Ag2Au3Sr (P6/mmm, No. 191), neutral Sr monovacancy (V_Sr), 36-atom cell, from the pure elements / HSE06 hybrid DFT (remark: doubtful: it includes the strain energy of another functional's geometry) / formation energy E_f 2.33 eV
MoTaSe3Te (Cm, No. 8), sheet, 2 layers / r2SCAN+D3(BJ) (remark: doubtful) / workfunction 5.19 eV
NiPd2Te6 (C2/m, No. 12) / GGA-PBEsol / E_f -0.27 eV/atom
BiAcNa2Se4 (P2/m, No. 10), substitutional Hf impurity at the Ac site (Hf_Ac), 1 in 4 / PET-MAD-S 1.6 (machine-learned potential) / substitution energy 1.66 eV
Mo3Ta5 (I4mm, No. 107), substitutional vanadium impurity at the Ta site (site 1 of 4), 1 in 20 / r2SCAN meta-GGA / substitution energy 0.30 eV
NiPtTa4 (P4/mcc, No. 124), (101) surface, 3.9 Å film / r2SCAN+rVV10 / workfunction 4.46 eV
NbVO4 (C2/m, No. 12), (001) surface, 12.5 Å film / AM05 (remark: doubtful: it includes the strain energy of another functional's geometry) / surface energy γ 0.77 J m-2
CuCa2O3 (Immm, No. 71), substitutional La impurity at the Ca site (La_Ca), 1 in 10 / GGA-PBEsol / substitution energy -1.05 eV
In3SbTe2 (Immm) / GGA-PBEsol / E_f -0.22 eV/atom
GaNi2Ca2C (Immm, No. 71), neutral Ca self-interstitial (Ca_i), 24-atom cell, from the pure elements / r2SCAN meta-GGA / formation energy E_f 2.54 eV
HgZn2S3 (Cmc21, No. 36) / HSE06 hybrid DFT / calculated density 5.441 g cm⁻³ / average nearest-neighbor distance 2.384 Å / a 11.83 Å / lattice parameter b 6.836 Å / c lattice constant 6.453 Å / Zn–neighbour distance averaged over the 4 closest atoms 2.353 Å
NiMg6O8 (Fm-3m, No. 225), neutral O monovacancy (V_O) (6-fold site), 60-atom cell / r2SCAN+rVV10 / total spin magnetic moment of the cell 2 μ_B / largest local magnetic moment (spin contribution) 0.515 μ_B
AgC4N3 (Ima2, No. 46) / HSE06+D3 / a 7.895 Å / lattice parameter b 10.26 Å / c lattice constant 6.358 Å / calculated density 2.552 g cm⁻³ / average nearest-neighbor distance 1.310 Å / Ag–neighbour distance averaged over the 3 closest atoms 2.205 Å [measured: a = 8.064, b = 9.777, c = 6.279 Å (single crystal, 100 K, single-crystal X-ray diffraction, on the paper's own axes)]
MoKPO5Cl (P4/nmm, No. 129), substitutional Si impurity at the P site (Si_P), 1 in 4 / GGA-PBEsol / substitution energy -1.27 eV
Al8HfSc3 (P3m1, No. 156), neutral Sc monovacancy (V_Sc) (next to 12 Al, 1 Hf and 3 Sc), 36-atom cell, from the pure elements / GGA-PBEsol / formation energy E_f 2.89 eV
BiAu2Ba5 (Fmmm, No. 69), substitutional Rb impurity at the Ba site (Rb_Ba) (14-fold site), 1 in 20 / r2SCAN meta-GGA / calculated occupied-unoccupied gap 0.000 eV